Simulation summary

1. ZrTeO5 (#38): DFT (PBE) calculated band gap 0.26 eV
2. Au4NBr (#215): hybrid DFT (HSE06) calculated smallest valence-to-conduction band gap at the same k-point 1.853 eV
3. Ni3Zn5O8 (P3m1): PBE+U net magnetic moment μ 0.38 μB per atom
4. B11 TiCu: DFT (PBEsol) DOS within ~0.2 eV of E_F 0.591 states/eV per atom
5. Sn11Si (#8): PET-OMat-S (machine-learned potential) bulk elastic modulus 36 GPa
6. MgCuTe2 (#156): PET-OMat-S (machine-learned potential) (remark: without LO-TO splitting) highest phonon wavenumber at q = 0 (without LO–TO splitting) 249 cm^-1
7. AgAl7 (#166): PET-OMat-S (machine-learned potential) (remark: without LO-TO splitting) highest phonon wavenumber at q = 0 (without LO–TO splitting) 313 cm^-1
8. SnGe2O6 (C2): MACE-MPA-0 (machine-learned potential) bulk elastic modulus 26 GPa
9. NbW2ReSe8 (#156), [11-20], [1-100] shear strain component = +3%: PBE+D3(BJ) DOS within ~0.4 eV of E_F 0.383 states/eV per atom, degree of spin polarisation around E_F 10.26 %, maximum local spin moment 0.451 μB, strain energy per atom 2.961 meV per atom, tangential stress 1.571 GPa
10. CaGaSnH (#156): DFT (PBE) calculated band gap 0.19 eV
11. VHfS2Se2, 2D sheet, uniaxial strain of +2% parallel to the shortest primitive vector, no Poisson relaxation: MACE-MPA-0 (machine-learned potential) strain energy per atom 2.789 meV per atom, uniaxial membrane stress (negative in compression) 1.208 N/m
12. Ba2HfZrO6 (#123), under 1.5 GPa pressure: DFT (PBEsol) conduction-band effective mass 0.48 m0
13. CuScO2 (#123): PBEsol+U atomic volume 10.1 Å3/atom; vs experiment: CuScO2 (P63/mmc): volume = 12.78 Å³/atom (200 K, diffraction)
14. InTe (#194): PBE+D3 calculated smallest valence-to-conduction band gap at the same k-point 0.173 eV; vs experiment: InTe (P63/mmc): band gap = 1.8 eV (film, 2 layers, scanning tunnelling spectroscopy)
15. InBNSb (#8), under 1 GPa pressure: PBE+D3(BJ) DOS within ~0.2 eV of E_F 0.325 states/eV per atom, average electron speed at the Fermi level 6.850 10⁵ m/s
16. ZrMoCS (#187), +1% equibiaxial strain in (0001): PET-MAD-S 1.6 (machine-learned potential) strain energy per atom 2.552 meV per atom, half-trace of the in-plane stress tensor (compression negative) 2.889 GPa
17. hexagonal ZnS: DFT (PBE) atomic volume 20.2 Å3/atom; vs experiment: volume = 19.81 Å³/atom (diffraction)
18. beta-Bi2Pd: PBE+D3(BJ) lowest zone-center optical phonon frequency (negative if imaginary) 43.88 cm^-1
19. perovskite CsCdF3: RPBE+D3 (remark: doubtful) hole effective mass m_h* harmonically averaged over directions 1.051 m0
20. ordered Ge0.9Si0.1 (#119), [001], [100] shear strain component = +1.2%: DFT (PBEsol) strain energy per atom 0.638 meV per atom, tangential stress 0.746 GPa
21. KY2AgO4 (#12), -2.4% equibiaxial strain in (010): DFT (PBEsol) calculated band gap 2.10 eV
22. Cs3RbLi2In2F12 (#160): DFT (r2SCAN) mass density 4.803 g/cm^3, mean nearest-neighbor separation 2.240 Å, unit-cell edge length a 6.163 Å, lattice parameter c 30.13 Å, mean F-site bond distance (CN = 2) 2.131 Å
23. hexagonal WO3 (P6/mmm): PET-OMAD-S (machine-learned potential) bulk elastic modulus 177 GPa; vs experiment: WO3 (P21/c): bulk modulus = 27 GPa
24. Cu2InAlS4 (#164): SevenNet-l3i5 (machine-learned potential) bulk elastic modulus 66 GPa
25. CaCO3 (#40), under biaxial strain of +2% in the (001) plane, other dimensions fixed: PBE+D3(BJ) calculated smallest valence-to-conduction band gap at the same k-point 4.895 eV
26. rutile VO2, +2.4% equibiaxial strain in (001): DFT (PBE) unit-cell edge length a 4.696 Å, lattice parameter c 2.801 Å, mass density 4.460 g/cm^3, mean nearest-neighbor separation 1.923 Å, minimum first-shell distance around O 1.923 Å, longest O–X distance (X = first-shell neighbor) 2.003 Å; vs experiment: unstrained VO2 (C4 (rutile type), P42/mnm): density = 4.65 g/cm³; unstrained VO2 (R, P42/mnm): a = 4.55, c = 2.86 Å
27. SnGe6Pb (Pm), +1% biaxial strain in the (100) plane: DFT (r2SCAN) calculated band gap 0.00 eV
28. ScZnInO4 (R3m): r²SCAN+rVV10 lowest zone-center optical phonon frequency (negative if imaginary) 82.13 cm^-1
29. YLaCl6 (#174), under biaxial strain of +3% in the (0001) plane, other dimensions fixed: DFT (r2SCAN) calculated band gap 4.32 eV
30. CuAlO2 (#156): PBE+D3(BJ) average electron speed at the Fermi level 1.105 10⁵ m/s
31. Mg6S2SeTe3 (#8): SevenNet-0 (machine-learned potential) formation energy from the elements -1.10 eV per atom
32. cubic double perovskite Sr2MnMoO6: DFT-LDA DOS within ~0.2 eV of E_F 0.328 states/eV per atom, degree of spin polarisation around E_F 9.61 %, maximum local spin moment 3.338 μB; vs experiment: Sr2MnMoO6 (P21/c): ordered moment = 4.17 μB (for Mn, 1.8 K, neutron powder diffraction)